Compound & Space group & System & experimental value & Functional & Remark & Result \\
\hline
W$_{2}$Re & Fmmm, no. 69 & (001)-oriented surface, 13.3 Å thin film & - & DFT (PBEsol) & - & WF 5.0 eV \\
AgNO$_{2}$ (silver nitrite) & Imm2, no. 44 & 2D slab, layer number N = 1 & - & HSE06@PBE & - & calculated bandgap 2.8 eV \\
Ru$_{3}$Ga & P6$_{3}$/mmc, no. 194 & neutral Ru on the Ga site (Ru$_\text{Ga}$), supercell of 24 atoms & - & DFT (PBEsol) & - & mean radial displacement of the defect's first coordination shell (positive outward) -0.017 Å; max. displacement of host atoms 0.058 Å \\
ZrPtS$_{2}$Se$_{2}$ & Pm, no. 6 & - & - & PBE+D3(BJ) & - & calculated smallest direct gap 0.638 eV \\
PtSSe & P2$_{1}$/m, no. 11 & - & - & r2SCAN+D3(BJ) & - & formation enthalpy -0.5 eV atom⁻¹ \\
ordered ZnS$_{0.5}$Se$_{0.5}$ & P6$_{3}$mc, no. 186 & P-on-S substitution (P$_\text{S}$), substituted fraction x = 1/8 & - & DFT (PBE) & - & lattice parameter a 3.944 Å; unit-cell edge length c 13.01 Å; average nearest-neighbor distance at the 4-coordinate dopant site 2.329 Å; per-atom volume change ΔV/V$_{0}$ -0.012 % \\
FePdNi & Imm2, no. 44 & (010)-oriented surface, 5.3 Å thin film & - & BLYP & - & WF 4.0 eV \\
ZnSe (zinc selenide) & - & slab model of the (110) surface, with a thickness of about 12 Å & - & PBE+D3 & - & CBM depth below vacuum 3.8 eV \\
ordered Sc$_{0.8}$In$_{0.2}$N & I4/mmm, no. 139 & - & - & DFT (r2SCAN) & - & calculated smallest direct gap 0.610 eV \\
Cu2Al3 & P-3m1 & (0001) surface, 10.0 Å film & - & DFT (LDA) & doubtful & density of states within about 0.2 eV of the Fermi energy 0.375 states/eV per atom \\
TaB & Cmcm & (001) surface, 9.4 Å film & - & PET-MAD-S 1.6 (machine-learned potential) & - & γ$_{surf}$ 3.7 J m-2 \\
ordered Cd$_{0.5}$Zn$_{0.5}$S & R3m, no. 160 & - & - & Stillinger-Weber (force field) & - & atomic volume 22 Å³ per atom \\
NbWSSe$_{3}$ & P3m1, no. 156 & As-on-Se substitution (As$_\text{Se}$) (site 3 of 6), As doping level: 4.17% & - & r2SCAN+rVV10 & doubtful: the cells may differ in a second way, such as a distortion that only some of them made, so their differences needn't come from the stated change & density of states within about 0.4 eV of the Fermi energy 0.453 states/eV per atom \\
TiGeSi & C2/c, no. 15 & (001)-oriented surface, 8.7 Å thin film & - & DFT (LDA) & - & WF 4.0 eV \\
CsCl-type ZrRu & - & neutral Ru on the Zr site (Ru$_\text{Zr}$), 32-atom simulation cell, Zr-rich chemical potentials & - & optB86b-vdW & doubtful: it includes the strain energy of another functional's geometry & ΔE$_{f}$ 4.2 eV \\
CrNiTe$_{2}$ & Imm2, no. 44 & (010)-oriented surface, 11.4 Å thin film & - & SevenNet-l3i5 (machine-learned potential) & - & γ$_{surf}$ 0.7 J m-2 \\
HfGeSi$_{4}$N$_{8}$ & I$\bar{4}$, no. 82 & - & - & PW91 & doubtful: it includes the strain energy of another functional's geometry & mixing enthalpy with respect to I$\bar{4}$2d GeSi$_{2}$N$_{4}$ and I$\bar{4}$2d HfSi$_{2}$N$_{4}$ 59.89 meV per atom \\
Al5InAs3P3 & P1 & - & - & DFT (PBEsol) & - & atomic volume 22 Å³ per atom \\
ferruccite (sodium tetrafluoroborate) & - & (001)-oriented surface, 6.9 Å thin film & - & DFT (PBE) & doubtful: it includes the strain energy of another functional's geometry & γ$_{surf}$ 0.1 J m-2 \\
ZrS$_{2}$ (zirconium disulfide) & P2$_{1}$/c, no. 14 & (010)-oriented surface, 6.3 Å thin film & - & PBE0@PBE & - & CBM depth below vacuum 2.7 eV \\
Si (silicon) & - & (110)-oriented surface, H-terminated 17.4 Å slab & - & DFT (PBE) & - & VBM depth below vacuum 4.7 eV \\
α-cesium antimony chloride & P321, no. 150 & Bi-on-Sb substitution (Bi$_\text{Sb}$), substituted fraction x = 1/4 & undoped Cs3Sb2Cl9 (P321): optical gap 2.86 eV (single crystal, 295 K, UV-vis absorption edge) & hybrid DFT (HSE06) & - & calculated max. energy gap near E$_{F}$ 3.016 eV; calculated E$_{LUMO}$ − E$_{HOMO}$ 3.016 eV \\
ordered Ti$_{2}$In$_{0.5}$Al$_{0.5}$C & P$\bar{6}$m2, no. 187 & neutral vacancy on the C sublattice (V$_\text{C}$), relative to the pure elements, supercell of 32 atoms & - & PET-OMat-S (machine-learned potential) & - & ΔE$_{f}$ 3.1 eV \\
ordered AlP$_{0.5}$Sb$_{0.5}$ & R3m, no. 160 & (11$\bar{2}$0)-oriented surface, 8.3 Å thin film & - & PET-MAD-S 1.6 (machine-learned potential) & - & γ$_{surf}$ 0.6 J m-2 \\